First-principles data

r2SCAN meta-GGA run on rhombohedral Bi2S3 (space group No. 166) finished: formation energy = -0.4 eV/atom; vs observed: Bi2S3 (Pnma): formation enthalpy = -143.1 kJ/mol (298 K, tabulated standard enthalpy of formation)